crystal & symmetry & functional & result & lab value \\
\hline
CuPt$_{2}$Ti & No. 139 & EAM (force field) & elastic stiffness c44 86.46 GPa; VRH Poisson's ratio 0.370 & - \\
NbHfCN & No. 156 & PET-MAD-S 1.6 (machine-learned potential) & elastic stiffness c44 144.4 GPa; VRH Poisson's ratio 0.227; longitudinal sound velocity v$_{l}$ (polycrystalline) 6.603 km s⁻¹; transverse elastic wave velocity in the polycrystal 3.922 km s⁻¹; elastic Debye temperature θ$_{D}$ 573.1 K & - \\
ordered Hf$_{2}$Ge$_{0.5}$Si$_{0.5}$ & No. 124 & DFT (PBEsol) & elastic stiffness c44 121.5 GPa; VRH Poisson's ratio 0.217; longitudinal sound velocity v$_{l}$ (polycrystalline) 4.792 km s⁻¹; transverse elastic wave velocity in the polycrystal 2.880 km s⁻¹; elastic Debye temperature θ$_{D}$ 358.7 K & - \\
Ca$_{2}$SrO$_{3}$ & No. 164 & MACE-MPA-0+D3(BJ) (machine-learned potential) & elastic stiffness c44 75.01 GPa; VRH Poisson's ratio 0.222; longitudinal sound velocity v$_{l}$ (polycrystalline) 7.101 km s⁻¹; transverse elastic wave velocity in the polycrystal 4.247 km s⁻¹; elastic Debye temperature θ$_{D}$ 569.7 K & - \\
InMg$_{7}$ & No. 187 & PET-OMAD-S (machine-learned potential) & elastic stiffness c44 16.19 GPa; VRH Poisson's ratio 0.295 & - \\
AgLaMgCa & No. 99 & PET-MAD-S 1.6 (machine-learned potential) & elastic stiffness c44 24.05 GPa; VRH Poisson's ratio 0.319; longitudinal sound velocity v$_{l}$ (polycrystalline) 3.419 km s⁻¹; transverse elastic wave velocity in the polycrystal 1.764 km s⁻¹; elastic Debye temperature θ$_{D}$ 191.8 K & - \\
PtGaGe & F-43m & DFT (PBEsol) & elastic stiffness c44 29.86 GPa; VRH Poisson's ratio 0.409; longitudinal sound velocity v$_{l}$ (polycrystalline) 3.940 km s⁻¹; transverse elastic wave velocity in the polycrystal 1.543 km s⁻¹; elastic Debye temperature θ$_{D}$ 200.2 K & - \\
Al$_{2}$Ni$_{2}$Co & No. 139 & MACE-MPA-0 (machine-learned potential) & elastic stiffness c44 117.5 GPa; VRH Poisson's ratio 0.301; longitudinal sound velocity v$_{l}$ (polycrystalline) 6.350 km s⁻¹; transverse elastic wave velocity in the polycrystal 3.390 km s⁻¹; elastic Debye temperature θ$_{D}$ 498.2 K & - \\
Cd5S4Se & I-4 & PET-MAD-S 1.6 (machine-learned potential) & elastic stiffness c44 22.74 GPa; VRH Poisson's ratio 0.384; longitudinal sound velocity v$_{l}$ (polycrystalline) 3.979 km s⁻¹; transverse elastic wave velocity in the polycrystal 1.726 km s⁻¹; elastic Debye temperature θ$_{D}$ 195.8 K & - \\
AlNiCoRu & No. 119 & MACE-MPA-0 (machine-learned potential) & elastic stiffness c44 92.37 GPa; VRH Poisson's ratio 0.361; longitudinal sound velocity v$_{l}$ (polycrystalline) 5.680 km s⁻¹; transverse elastic wave velocity in the polycrystal 2.646 km s⁻¹; elastic Debye temperature θ$_{D}$ 384.0 K & - \\
B2 NpAs & - & DFT (PBEsol) & elastic stiffness c44 24.52 GPa; maximum site-projected spin moment 3.502 Bohr magnetons; VRH Poisson's ratio 0.374; longitudinal sound velocity v$_{l}$ (polycrystalline) 3.367 km s⁻¹; transverse elastic wave velocity in the polycrystal 1.509 km s⁻¹; elastic Debye temperature θ$_{D}$ 185.6 K & NpAs (Fm-3m): ordered moment = 2.5 μB (for Np) \\
Al$_{2}$SrGe$_{2}$O$_{8}$ & No. 147 & DFT (PBEsol) & elastic stiffness c44 27.76 GPa; VRH Poisson's ratio 0.331; longitudinal sound velocity v$_{l}$ (polycrystalline) 6.130 km s⁻¹; transverse elastic wave velocity in the polycrystal 3.083 km s⁻¹; elastic Debye temperature θ$_{D}$ 419.3 K & - \\
ordered In$_{0.5}$Ga$_{0.5}$Bi & No. 122 & PET-MAD-S 1.6 (machine-learned potential) & elastic stiffness c44 26.65 GPa; VRH Poisson's ratio 0.266; longitudinal sound velocity v$_{l}$ (polycrystalline) 2.983 km s⁻¹; transverse elastic wave velocity in the polycrystal 1.684 km s⁻¹; elastic Debye temperature θ$_{D}$ 170.3 K & - \\
Z-phase CrTaN & No. 129 & MACE-MPA-0 (machine-learned potential) & elastic stiffness c44 108.2 GPa; VRH Poisson's ratio 0.301; longitudinal sound velocity v$_{l}$ (polycrystalline) 5.934 km s⁻¹; transverse elastic wave velocity in the polycrystal 3.163 km s⁻¹; elastic Debye temperature θ$_{D}$ 470.8 K & - \\
GaIr$_{2}$Nb$_{2}$Sb & No. 122 & DFT (PBEsol) & elastic stiffness c44 84.34 GPa; highest zone-center phonon frequency of the computed cell 255.7 cm-1; VRH Poisson's ratio 0.328; longitudinal sound velocity v$_{l}$ (polycrystalline) 5.092 km s⁻¹; transverse elastic wave velocity in the polycrystal 2.575 km s⁻¹; elastic Debye temperature θ$_{D}$ 324.1 K & - \\
Sn$_{2}$CdMgK$_{4}$ & No. 187 & PET-MAD-S 1.6 (machine-learned potential) & elastic stiffness c44 11.33 GPa; VRH Poisson's ratio 0.173; longitudinal sound velocity v$_{l}$ (polycrystalline) 3.162 km s⁻¹; transverse elastic wave velocity in the polycrystal 1.988 km s⁻¹; elastic Debye temperature θ$_{D}$ 197.3 K & - \\
NpNa$_{4}$O$_{5}$ & No. 87 & DFT (PBEsol) & elastic stiffness c44 43.34 GPa; maximum site-projected spin moment 0.921 Bohr magnetons; VRH Poisson's ratio 0.223; longitudinal sound velocity v$_{l}$ (polycrystalline) 4.285 km s⁻¹; transverse elastic wave velocity in the polycrystal 2.559 km s⁻¹; elastic Debye temperature θ$_{D}$ 358.6 K & - \\
Ag$_{6}$Pt$_{7}$ & No. 166 & PET-OMat-S (machine-learned potential) & elastic stiffness c44 15.99 GPa; VRH Poisson's ratio 0.393; longitudinal sound velocity v$_{l}$ (polycrystalline) 3.546 km s⁻¹; transverse elastic wave velocity in the polycrystal 1.489 km s⁻¹; elastic Debye temperature θ$_{D}$ 193.2 K & - \\
Ga$_{5}$Co$_{2}$Hf & No. 139 & MACE-MPA-0 (machine-learned potential) & elastic stiffness c44 62.95 GPa; VRH Poisson's ratio 0.294; longitudinal sound velocity v$_{l}$ (polycrystalline) 4.684 km s⁻¹; transverse elastic wave velocity in the polycrystal 2.530 km s⁻¹; elastic Debye temperature θ$_{D}$ 343.6 K & - \\
AlCrTaC & No. 187 & PET-OMat-S (machine-learned potential) & elastic stiffness c44 122.3 GPa; VRH Poisson's ratio 0.226; longitudinal sound velocity v$_{l}$ (polycrystalline) 5.889 km s⁻¹; transverse elastic wave velocity in the polycrystal 3.504 km s⁻¹; elastic Debye temperature θ$_{D}$ 490.5 K & - \\
PtFe$_{3}$N & No. 221 & r2SCAN meta-GGA & elastic stiffness c44 65.73 GPa; maximum site-projected spin moment 2.851 Bohr magnetons; VRH Poisson's ratio 0.349; longitudinal sound velocity v$_{l}$ (polycrystalline) 5.386 km s⁻¹; transverse elastic wave velocity in the polycrystal 2.594 km s⁻¹; elastic Debye temperature θ$_{D}$ 385.4 K & - \\
BSi2As & I-42d & PET-MAD-S 1.6 (machine-learned potential) & elastic stiffness c44 96.38 GPa; VRH Poisson's ratio 0.211; empirically estimated Vickers hardness 11.53 GPa; longitudinal sound velocity v$_{l}$ (polycrystalline) 7.579 km s⁻¹; transverse elastic wave velocity in the polycrystal 4.588 km s⁻¹; elastic Debye temperature θ$_{D}$ 596.2 K & - \\
Ni$_{2}$MoSi$_{2}$ & No. 127 & MACE-MPA-0 (machine-learned potential) & elastic stiffness c44 73.28 GPa; VRH Poisson's ratio 0.342; longitudinal sound velocity v$_{l}$ (polycrystalline) 7.212 km s⁻¹; transverse elastic wave velocity in the polycrystal 3.532 km s⁻¹; elastic Debye temperature θ$_{D}$ 515.3 K & - \\
ordered Hf$_{0.75}$Ti$_{0.25}$S$_{2}$ & No. 166 & PET-OMat-S+D3(BJ) (machine-learned potential) & elastic stiffness c44 6.16 GPa; VRH Poisson's ratio 0.276 & - \\